Computed values

Within WC, gamma-TiCu (#129) (-2.4% (100) biaxial strain) is found to have an average DOS within approximately ±0.2 eV of the Fermi level of 0.617 states/eV per atom and an average electron speed at the Fermi level of 3.786 10⁵ m/s.
Au (+1.5% axial strain along [111] at fixed cross-section) was studied in WC, where its average DOS within approximately ±0.2 eV of the Fermi level equals 0.281 states/eV per atom, its average electron speed at the Fermi level equals 13.67 10⁵ m/s, its intraband plasma frequency ωp (isotropic average) equals 8.956 eV, its in-plane Drude plasma frequency equals 8.976 eV, its intraband plasma frequency ωp (E ∥ c) equals 8.915 eV and its (ρλ)_avg over directions equals 8.521 10⁻¹⁶ Ω m². As measured, unstrained Au (Fm-3m) has a plasma energy of 9.1 eV (Drude plasma energy), a plasma energy of 9 eV and a plasma energy of 9.03 eV.
NbV2C2 (#166) was studied in r²SCAN+SOC, where its average DOS within approximately ±0.2 eV of the Fermi level equals 0.498 states/eV per atom.
PdNiGa (P4/nmm) was studied in r²SCAN+rVV10, where its average DOS within approximately ±0.2 eV of the Fermi level equals 0.488 states/eV per atom.
ScNb2Mn3 (P4/mmm) (at 2 GPa) was studied in r²SCAN-L (remark: doubtful: the cells may be in different spin or electronic states, so their differences needn't come from the stated change), where its average DOS within approximately ±0.2 eV of the Fermi level equals 0.794 states/eV per atom, its spin polarisation near the Fermi level equals -66.98 % and its largest single-site spin moment (m_max) equals 1.510 Bohr magnetons.
Rh2FeSb (#139) was studied in TASK, where its average DOS within approximately ±0.2 eV of the Fermi level equals 0.559 states/eV per atom, its average electron speed at the Fermi level equals 3.982 10⁵ m/s, its spin polarisation near the Fermi level equals -50.36 % and its largest single-site spin moment (m_max) equals 3.376 Bohr magnetons.
Within r²SCAN+SOC, Pt4Pd3Si (#139) is found to have an average DOS within approximately ±0.2 eV of the Fermi level of 0.904 states/eV per atom.
AlB2-type CrB2 was studied in HISS, where its average DOS within approximately ±0.2 eV of the Fermi level equals 0.161 states/eV per atom, its spin polarisation near the Fermi level equals 3.22 % and its largest single-site spin moment (m_max) equals 2.561 Bohr magnetons. Experiment gives it an ordered moment of 0.5 μB (hexagonal C32 (AlB2-type), single crystal, for Cr, neutron scattering).
Ta2Se3 (#11) ((010) biaxial strain, ε∥ = -3%, ε⊥ = 0) was studied in DFT-PBEsol, where its average DOS within approximately ±0.2 eV of the Fermi level equals 0.350 states/eV per atom, its energy relative to the unstrained structure equals 28.43 meV atom⁻¹ and its average in-plane stress (σxx + σyy)/2 (tensile > 0) equals -8.645 GPa.
ordered Hf0.5Ti0.5Ru (#225) (-1.2% (001) biaxial strain) was studied in DFT (r2SCAN), where its average DOS within approximately ±0.2 eV of the Fermi level equals 0.193 states/eV per atom, its average electron speed at the Fermi level equals 5.142 10⁵ m/s, its energy relative to the unstrained structure equals 6.843 meV atom⁻¹ and its average in-plane stress (σxx + σyy)/2 (tensile > 0) equals -5.874 GPa.
Within r²SCAN+rVV10, Sc2NbZn (P4/mmm) is found to have an average DOS within approximately ±0.2 eV of the Fermi level of 0.768 states/eV per atom and an average electron speed at the Fermi level of 3.339 10⁵ m/s.
Within WC, CaAu2AgZn2 (P-3m1) is found to have an average DOS within approximately ±0.2 eV of the Fermi level of 0.325 states/eV per atom.
Ba2Cu3S5 (Cmmm) (+3% biaxial strain in the (001) plane) was studied in DFT-PBEsol, where its average DOS within approximately ±0.2 eV of the Fermi level equals 0.416 states/eV per atom, its energy relative to the unstrained structure equals 21.48 meV atom⁻¹ and its average in-plane stress (σxx + σyy)/2 (tensile > 0) equals 4.691 GPa.
Within LAK, ScAu4 (#87) is found to have an average DOS within approximately ±0.2 eV of the Fermi level of 0.277 states/eV per atom.
Within hybrid DFT (HSE06), CoNi2Ge3 (P4/mmm) is found to have an average DOS within approximately ±0.2 eV of the Fermi level of 0.297 states/eV per atom, a spin polarisation near the Fermi level of 9.47 % and a largest single-site spin moment (m_max) of 1.345 Bohr magnetons.
Within SOGGA, Y2C (#63) is found to have an average DOS within approximately ±0.2 eV of the Fermi level of 0.913 states/eV per atom and a relative energy E_rel (reference: R-3m structure) of 92.05 meV atom⁻¹.
Within hybrid DFT (HSE06), PtSiGe (#31) is found to have an average DOS within approximately ±0.2 eV of the Fermi level of 0.257 states/eV per atom.
Within DFT (LDA), LaPdCuZn (#160) ((11-20) biaxial strain, ε∥ = -3.6%, ε⊥ = 0) is found to have an average DOS within approximately ±0.2 eV of the Fermi level of 0.570 states/eV per atom and an average electron speed at the Fermi level of 4.954 10⁵ m/s.
In2SnSb (#160) was studied in DFT (LDA), where its average DOS within approximately ±0.2 eV of the Fermi level equals 0.462 states/eV per atom and its average electron speed at the Fermi level equals 7.775 10⁵ m/s.
LaAu2Pt3 (Cmmm) was studied in vdW-DF2, where its average DOS within approximately ±0.2 eV of the Fermi level equals 0.466 states/eV per atom.
Ti3VGa2N2 (#156) was studied in DFT (r2SCAN), where its average DOS within approximately ±0.2 eV of the Fermi level equals 0.512 states/eV per atom.
Within DFT-PBEsol, V4WRu (#65) (-1% (001) biaxial strain) is found to have an average DOS within approximately ±0.2 eV of the Fermi level of 0.494 states/eV per atom, an energy relative to the unstrained structure of 3.418 meV atom⁻¹ and an average in-plane stress (σxx + σyy)/2 (tensile > 0) of -4.172 GPa.
Within r²SCAN-L, CdPtAl5 (P4/mmm) is found to have an average DOS within approximately ±0.2 eV of the Fermi level of 0.391 states/eV per atom.
ordered W1.5Mo0.5Ru (#65) was studied in r²SCAN+SOC, where its average DOS within approximately ±0.2 eV of the Fermi level equals 0.764 states/eV per atom.
TiNi2Si2 (I4/mmm) (at 10 GPa) was studied in PBEsol+SOC, where its average DOS within approximately ±0.2 eV of the Fermi level equals 0.734 states/eV per atom.
Within AM05, Ta3Nb2Au (#123) is found to have an average DOS within approximately ±0.2 eV of the Fermi level of 0.908 states/eV per atom.
Within SCAN+rVV10, Ta4Mo (R-3m) is found to have an average DOS within approximately ±0.2 eV of the Fermi level of 1.004 states/eV per atom.
Within DFT-PBEsol, W2IrPt (#65) is found to have an average DOS within approximately ±0.2 eV of the Fermi level of 0.591 states/eV per atom, a shear modulus (VRH average) of 193.4 GPa, a Hill-averaged Young's modulus of 489.0 GPa, an intraband plasma frequency ωp (isotropic average) of 6.126 eV, a (ρλ)_avg over directions of 9.135 10⁻¹⁶ Ω m² and a ν_VRH of 0.265.
NbWIrCu (#25) was studied in DFT-PBEsol, where its average DOS within approximately ±0.2 eV of the Fermi level equals 0.613 states/eV per atom, its average electron speed at the Fermi level equals 4.315 10⁵ m/s, its shear modulus (VRH average) equals 83.29 GPa, its Hill-averaged Young's modulus equals 226.5 GPa, its intraband plasma frequency ωp (isotropic average) equals 5.118 eV and its (ρλ)_avg over directions equals 9.829 10⁻¹⁶ Ω m².
Ag5In (#189) was studied in hybrid DFT (HSE06), where its average DOS within approximately ±0.2 eV of the Fermi level equals 0.235 states/eV per atom.
Within WC, ScCuIn (#216) (at the lattice parameters of ScZnIn) is found to have an average DOS within approximately ±0.2 eV of the Fermi level of 1.183 states/eV per atom and an average electron speed at the Fermi level of 2.699 10⁵ m/s.
MnFe2Ga (#225) (at the lattice parameters of MnFe2Si) was studied in vdW-DF-cx, where its average DOS within approximately ±0.2 eV of the Fermi level equals 0.395 states/eV per atom, its average electron speed at the Fermi level equals 1.618 10⁵ m/s, its spin polarisation near the Fermi level equals 72.65 % and its largest single-site spin moment (m_max) equals 2.191 Bohr magnetons.